First-principles data

[LDA] ordered Cd0.5Zn0.5O (P-4m2), +2.4% biaxial (001) strain at constant perpendicular cell length (remark: doubtful: the gap is so narrow that the bands may be crossed or inverted): calculated Eg (direct) = 0.057 eV
[PBEsol] InScO3 (R32), shear strain of +0.75% between the [1-100] and [0001] directions: calculated Eg (direct) = 3.075 eV
[PBE0@PBE] rhombohedral BiAlO3: calculated Eg (direct) = 4.997 eV
[HSE06@PBE] ordered MoS1.25Se0.75 (P3m1), +2.4% (0001) biaxial strain: calculated Eg (direct) = 1.603 eV
[PBE+D3(BJ)] RbTlBi2O4 (C2), -2% uniaxial strain along [100]: calculated Eg (direct) = 2.273 eV
[PBE0] cubic perovskite CaHfO3 (Pm-3m): calculated Eg (direct) = 6.475 eV
[GFN1-xTB (tight binding)] 39R-silicon carbide, +3% (11-20) biaxial strain: calculated Eg (direct) = 2.834 eV; vs lab value: unstrained SiC (cubic, F-43m): smallest direct gap = 6.0 eV (300 K)
[B3PW91] wurtzite indium(III) phosphide, shear strain of +2.25% between the [11-20] and [1-100] directions: calculated Eg (direct) = 1.417 eV; vs lab value: InP (P63mc): band gap = 1.42 eV (nanostructure, 300 K, photoluminescence)
[HSE06@PBE] ordered Sn0.5Ge0.5S (P4/nmm): calculated Eg (direct) = 0.644 eV
[LDA] Ge7Si5 (Cm), shear strain of +4.5% between the [001] and [010] directions (remark: doubtful: the gap is so narrow that the bands may be crossed or inverted): calculated Eg (direct) = 0.053 eV
[GW (G₀W₀@PBE)] InGaSe2 (P-3m1): calculated Eg (direct) = 1.165 eV
[GW (G₀W₀@PBE)] cubic hafnia (Fm-3m): calculated Eg (direct) = 5.094 eV; vs lab value: HfO2 (phase not stated): smallest direct gap = 5.9 eV
[HSE06] ferroelectric LN, +0.75% (0001) biaxial strain: calculated Eg (direct) = 4.915 eV; vs lab value: unstrained LiNbO3 (R3c): smallest direct gap = 4.3 eV (single crystal, 298 K, direct transition)
[PBEsol] KZn2BO3Cl2 (R32), -0.8% (0001) biaxial strain: calculated Eg (direct) = 4.205 eV
[HSE06@PBE] Cd3SSe2 (Cm), [001] axis strained uniaxially by -1.5%: calculated Eg (direct) = 1.554 eV
[HSE06@PBE] CSi2N4 (P21/m), [010] axis strained uniaxially by +1%: calculated Eg (direct) = 3.776 eV
[PBE+D3(BJ)] 1T-hafnium diselenide (P-3m1): calculated Eg (direct) = 1.381 eV; vs lab value: smallest direct gap = 2.02 eV (1T, reflectivity)
[B3LYP+D3(BJ)-ATM] rhombohedral Ba2BiTaO6, +1.6% biaxial (0001) strain at constant perpendicular cell length: calculated Eg (direct) = 4.070 eV; vs lab value: Ba2BiTaO6 (R-3): band gap = 3.2 eV (film, 40 nm, optical absorption)
[HSE06@PBE] ordered CdSe0.5Te0.5 (P-4m2), +1% (001) biaxial strain: calculated Eg (direct) = 1.242 eV
[PBE] rhombohedral potassium niobium oxide (R3m): calculated Eg (direct) = 3.054 eV
[HSE06@PBE] GaAlO3 (R3m), [1-100] axis strained uniaxially by -1%: calculated Eg (direct) = 3.672 eV; vs lab value: GaAlO3 (alloy, R-3c): band gap = 6.45 eV (film, XPS energy-loss onset)
[GLLB-SC] Na4Au2SbAs (Amm2), +1.5% (100) biaxial strain: calculated Eg (direct) = 1.391 eV
[PBE0@PBE] Bi3SbSe2Te4, sheet, +1.5% biaxial strain in its plane: calculated Eg (direct) = 2.194 eV
[RPBE] rocksalt silver(I) chloride (Fm-3m), +3% biaxial (110) strain at constant perpendicular cell length: calculated Eg (direct) = 2.706 eV; vs lab value: unstrained AgCl (Fm-3m): smallest direct gap = 5.15 eV (single crystal, direct transition at zone centre)
[HSE06] Ge2ZrTiO6 (Amm2): calculated Eg (direct) = 2.562 eV
[PBE0] In2GaPSb2 (I-4m2), [001] axis strained uniaxially by +2%: calculated Eg (direct) = 0.919 eV
[r2SCAN] Cd4SSe2Te (P3m1), +1.5% biaxial strain in the (0001) plane: calculated Eg (direct) = 0.538 eV
[HSE06@PBE] Ga5AlAs6 (Cm), -0.75% (001) biaxial strain: calculated Eg (direct) = 1.126 eV
[PBEsol] ordered Hf0.5Zr0.5O2 (Cmmm), [001] axis strained uniaxially by -1.6%: calculated Eg (direct) = 3.565 eV
[GW (G₀W₀@PBE)] lithium scandium tetrafluoride (R-3m): calculated Eg (direct) = 10.37 eV
[PBEsol] Na2TaNbO6 (R3), -1% (0001) biaxial strain: calculated Eg (direct) = 2.683 eV
[LDA] chromatite (calcium chromate), +1.5% biaxial (001) strain at constant perpendicular cell length: calculated Eg (direct) = 2.213 eV